First-principles data

crystal & space group & system & functional & remark & volume [A^3/atom] & experimental value \\
\hline
B2 CoGa & Pm-3m & - & vdW-DF3-opt2 & - & 11.6 & volume = 11.98 Å³/atom (diffraction) \\
Cu3Sn & P63/mmc & - & HISS & - & 14.3 & Cu3Sn (Cmcm): volume = 14.28 Å³/atom (293 K, diffraction) \\
K2Li4BiAs & Pmm2 & - & Hartree-Fock & - & 28.6 & - \\
ordered Cd₀.₈Hg₀.₂Se₀.₂Te₀.₈ & I4̄ & -2.4% strain applied along the [110] axis & GGA-PBEsol & - & 32.7 & - \\
PdNiCu₄ & P4/mmm & - & SevenNet-l3i5 (machine-learned potential) & - & 12.3 & - \\
CsCl-type KH & Pm-3m & +2.4% biaxial strain in the (001) plane & GGA-PBEsol & - & 19.6 & unstrained KH (Fm-3m): volume = 23.15 Å³/atom (diffraction) \\
MgCdZn₄Te₆ & P3m1 & - & r²SCAN & - & 30.5 & - \\
Sr₃In₂SnGe & Imm2 & - & vdW-DF3-opt2 & - & 31.6 & - \\
NaZnSH & R3̄m & - & HSE06 & - & 16.9 & - \\
CaCu2SiS4 & I-42m & - & PET-OMAD-S (machine-learned potential) & - & 19.0 & - \\
Pb₆CdSe₇ & I4/mmm & - & LC-ωPBE & - & 28.3 & - \\
Li2HfZn3 & P4/mmm & - & r²SCAN & - & 15.4 & - \\
ordered Ga₀.₅Al₀.₅As & P3m1 & biaxially strained by +0.5% in the (0001) plane & r2SCAN+D3(BJ) & - & 22.7 & - \\
NiTa₇ & P4/mmm & - & HISS & - & 17.1 & - \\
La2Zn3Cd & P-6m2 & - & HSE06 & - & 24.2 & - \\
massicot (PbO) & - & biaxially strained by +1% in the (100) plane & optB86b-vdW & - & 19.6 & unstrained PbO (Pbcm): volume = 19.30 Å³/atom (diffraction) \\
BaZnO₂ & P3₁21 & -2.4% strain applied along the [0001] axis & MACE-MPA-0+D3(BJ) (machine-learned potential) & - & 17.1 & unstrained BaZnO2 (P3121): volume = 17.00 Å³/atom (diffraction) \\
Cu₂SiS₃ & Imm2 & - & GGA-PBEsol & - & 17.1 & - \\
InPdF3 & Pm-3m & - & LDA & - & 14.6 & - \\
ScLiSe₂ & P3̄m1 & - & MACE-MPA-0+D3(BJ) (machine-learned potential) & - & 19.7 & - \\
CoTe₅ & P2/m & at a pressure of 3 GPa & HSE06 & - & 26.4 & - \\
ordered In₀.₇₅Ga₀.₂₅P₀.₇₅Sb₀.₂₅ & R3m & -1.5% strain applied along the [11̄00] axis & PET-OMat-S (machine-learned potential) & - & 27.1 & - \\
Si₃Ge₂Sn & I4̄m2 & - & OFR2 & - & 22.8 & - \\
ordered Ni₂Ge₀.₅Si₀.₅ & P4/mmm & - & HSE06 & - & 12.6 & - \\
In₂AlGa₃P₆ & P1 & - & r²SCAN & - & 22.0 & - \\
TaSi2C3 & P63mc & - & MACE-MPA-0 (machine-learned potential) & - & 11.8 & - \\
A15 Nb₃In & - & - & optB88-vdW & - & 18.9 & volume = 18.64 Å³/atom (diffraction) \\
NaAuAl2Se4 & I-4 & - & PBEsol+D4 & - & 24.4 & - \\
Bi₄S₃OCl₄ & P3m1 & - & r2SCAN+rVV10 & - & 27.0 & - \\
Cd5Se4Te & R3m & - & SevenNet-0 (machine-learned potential) & - & 31.1 & - \\
ordered Zr₀.₅Ti₀.₅Al₃ & P6̄m2 & - & optB86b-vdW & - & 16.5 & - \\
InGaSbN & P4/nmm & - & PET-MAD-S 1.6 (machine-learned potential) & doubtful: it relaxed to a cell whose proportions differ from the given one's by over 8% & 19.6 & - \\